DFT results

formula & symmetry & case & measured & theory & remark & result \\
\hline
L12 PdCu3 & Pm-3m & +1% uniaxial strain along [001] & - & mBEEF & - & N(E) within ~0.2 eV of EF 0.373 states/eV per atom; ⟨vF⟩ 7.126 10⁵ m/s \\
Cu2 K1 Rb3 Sb2 & Pm, no. 6 & - & - & TASK & - & calculated band-gap energy 1.99 eV \\
Ge12 Si1 Sn1 & R3m, no. 160 & - & - & PET-OMAD-S (machine-learned potential) & - & formation energy from the elements 0.02 eV per atom \\
Na3CrH6 & C2/m & -0.5% biaxial strain in the (001) plane & - & HSE06+BSE & - & median optical transition energy 6.080 eV \\
Hf3 O18 Y4 Zr3 & Cm, no. 8 & external pressure of 2.5 GPa & - & GW (G0W0 from r2SCAN) & - & calculated band-gap energy 4.48 eV \\
C10H10Cl4N2Pt & C2/m, no. 12 & external pressure of 1 GPa & C10H10Cl4N2Pt (C2/m) at ambient pressure: volume = 11.74 Å³/atom (173 K, diffraction) & HSE06+D3(BJ) & - & volume per atom 10.9 Å^3/atom \\
Mg1 Pd2 Ti1 & Cmmm, no. 65 & - & - & r²SCAN & - & N(E) within ~0.2 eV of EF 0.681 states/eV per atom \\
C8H26In2N4 & P-1, no. 2 & - & - & HSE06+BSE & - & binding energy of the lowest zero-momentum exciton 1.448 eV; excitation energy of the lowest-lying bright excitonic state 2.783 eV; refractive index at 589 nm including excitonic effects 1.770 \\
Ba3 O9 Ti2 Zr1 & Amm2, no. 38 & external pressure of 12 GPa & - & r2SCAN+rVV10 & doubtful & reciprocal of the direction-averaged inverse hole effective mass 1.351 m_e \\
Ge1 La1 Pd2 Sb1 & P4/nmm, no. 129 & - & - & MACE-MPA-0 (machine-learned potential) & - & formation energy from the elements -0.91 eV per atom \\
Cl4 K1 O1 Os1 & C2/m, no. 12 & uniaxially strained by +0.8% along [010] & - & r2SCAN+D3(BJ) & - & a-axis lattice constant 12.11 Å; lattice parameter b 3.736 Å; cell length c 7.202 Å; density 4.158 g/cm3; mean nearest-neighbor separation 2.320 Å; shortest O–X distance (X in the first shell) 1.868 Å \\
Ga1 Sr1 Zn3 & I4mm, no. 107 & - & - & PET-OMAD-S (machine-learned potential) & - & bulk modulus B 55 GPa \\